Within PBE+U, BiCrVO6 (bismuth chromium vanadium oxide) in P42nm, tetragonal is found to have a largest local magnetic moment (spin contribution) of 2.890 μ_B.
As measured, unstrained RuAs2 (Pnnm) has a volume of 16.61 Å³/atom (diffraction). marcasite-type ruthenium diarsenide in Pnnm, No. 58 (+0.5% uniaxial strain along [010]) was studied in SevenNet-0 (machine-learned potential), where its volume equals 17.3 A^3/atom.
Within r2SCAN meta-GGA, Sr$_3$FeV$_2$O$_9$ in P$\bar{3}$m1, No. 164 is found to have a largest local magnetic moment (spin contribution) of 3.990 μ_B.
Within MACE-MPA-0 (machine-learned potential), BaSrRuTiO$_6$ in F$\bar{4}$3m, No. 216 is found to have a lowest zone-center optical phonon frequency (negative if imaginary) of 79.39 cm^-1.
CoNi$_3$Si$_8$ in Cmmm, No. 65 was studied in GGA-PBEsol, where its length of lattice vector a equals 7.577 Å, its b-axis length equals 10.67 Å, its lattice parameter c equals 3.796 Å, its D$_{calc}$ equals 4.974 g/cc and its mean nearest-neighbour (NN) spacing equals 2.301 Å.
Within rigid-ion Morse (force field), MgZnO$_2$ in P$\bar{3}$m1, No. 164 is found to have a lowest zone-center optical phonon frequency (negative if imaginary) of 91.05 cm^-1.
Within GGA-PBE, GeSi$_7$C$_8$ in Pm, No. 6 is found to have a volume of 10.8 A^3/atom.
Ti$_2$N$_2$S in Cmc2$_1$, No. 36 was studied in GGA-PBE, where its calculated band-gap energy equals 1.39 eV.
InGaMgO$_4$ in R3m, No. 160 (+3% biaxial strain in the (0001) plane) was studied in GGA-PBEsol, where its lowest zone-center optical phonon frequency (negative if imaginary) equals 101.2 cm^-1, its mean electronic dielectric constant ε$_∞$ equals 4.138 and its isotropically averaged refractive index n(λ → ∞) equals 2.034.
Measurements on CuCrO2 (R-3m) find an ordered moment of 2.8 μB (for Cr, give or take 0.2, the largest moment of an elliptical helix, at 5 K, by neutron diffraction, on a single crystal). Within RPBE, cuprous chromite in C2/m, No. 12 is found to have a largest local magnetic moment (spin contribution) of 2.766 μ_B.
Within GGA-PBEsol, La$_2$Co$_2$I in P$\bar{6}$m2, No. 187 is found to have a volume of 24.2 A^3/atom.
Within GGA-PBE, RuCoAl2 in P4/mmm is found to have a D(E) averaged from about 0.2 eV below to about 0.2 eV above E$_F$ of 0.531 states/eV per atom and an average band velocity magnitude at E$_F$ of 4.150 10⁵ m/s.